We ran r²SCAN on Pd<sub>3</sub>In (space group Pm-3m) and found that its magnetic moment per atom is 0.00 μB/atom.
When ZrRuSi (space group P-62m) is calculated with r²SCAN, the √⟨v_F²⟩ is 4.92 10⁵ m/s and the plasma energy ratio max(ħω_p)/min(ħω_p) is 3.00.
When K3GaP2 (space group Ibam) (temperature: 300) is calculated with Boltzmann equation in PET-OMAD (on a structure that the potential relaxed and DFT didn't), the average lattice thermal conductivity at 300 K from the Boltzmann transport equation with a machine-learned potential is 0.90 W/m-K, the largest eigenvalue of the κ<sub>l</sub> tensor at 300 K (MLIP + BTE) is 1.20 W/m-K, the lattice thermal conductivity along the least conductive direction at 300 K (BTE, machine-learned potential) is 0.70 W/m-K, the ratio of maximum to minimum directional lattice thermal conductivity at 300 K from the Boltzmann transport equation with a machine learning interatomic potential is 1.64, the orientation-averaged phonon thermal conductivity at 300 K excluding phonon-isotope scattering (BTE with MLIP force constants) is 0.90 W/m-K and the average fractional linewidth Γ/ω at T = 300 K from the phonon BTE with an ML potential is 4.4 %.
When Co<sub>3</sub>PtN (space group Pm-3m) is calculated with r²SCAN, the average volume per atom is 10.9 Å^3/atom.
We ran r²SCAN on V<sub>12</sub>P<sub>7</sub> (space group P-6) and found that its average volume per atom is 12.6 Å^3/atom.
We ran r²SCAN+rVV10 on B2 CsF and found that its average volume per atom is 23.3 Å^3/atom. Measurements on CsF (Fm-3m) find a volume of 27.11 Å³/atom (diffraction).
When BaPt<sub>2</sub>Al<sub>2</sub> (space group I4/mmm) is calculated with r²SCAN, the ρ is 8.90 g/cc, the decomposition energy (negative if stable) is 27 meV per atom, the cohesive energy per atom is 5.11 eV atom⁻¹ and the total density of states (TDOS) at E<sub>F</sub> is 0.41 per eV per atom.
We ran phonons alone in PBEsol, at 300 K on NaRh<sub>2</sub>AgBi<sub>2</sub> (space group P-3m1) and found that its electron mean free path at 300 K is 7.1 nm.
We ran r²SCAN+rVV10 on InSn<sub>2</sub>Cl<sub>5</sub> (space group P2<sub>1</sub>/c) and found that its ρ is 4.03 g/cc, its decomposition energy (negative if stable) is 20 meV per atom and its cohesive energy per atom is 3.18 eV atom⁻¹.
When MgScAl<sub>3</sub>SiN<sub>6</sub> (space group P2<sub>1</sub>) is calculated with r²SCAN, the average volume per atom is 11.0 Å^3/atom.
When CsW<sub>3</sub>O<sub>9</sub> (space group P6/mmm) is calculated with r²SCAN, from the Fermi surface, the mean intraband plasma frequency is 3.56 eV.
We ran r²SCAN on SrCuScS3 (space group Cmcm) and found that its heat of formation is -1.86 eV atom⁻¹.
When Sc2ZrC2 (space group R-3m) is calculated with r²SCAN, the magnetic moment per atom is 0.00 μB/atom.
We ran r²SCAN on Li<sub>2</sub>CaPb (space group Fm-3m) and found that its heat of formation is -0.52 eV atom⁻¹.
We ran r²SCAN on Li<sub>2</sub>CuAl<sub>3</sub> (space group P6<sub>3</sub>/mmc) and found that its bandwidth of hyperbolic dispersion is 0.00 eV, its CIELAB chroma is 1, its CIELAB L* is 84, its CIELAB a* is 1, its b* color value (+ yellow, − blue) is 1 and its smallest principal plasma frequency ħω_p is 4.18 eV.
When LiB (space group P63/mmc) is calculated with r²SCAN, the electron-phonon resistivity at 300 K is 11.3 micro-ohm cm.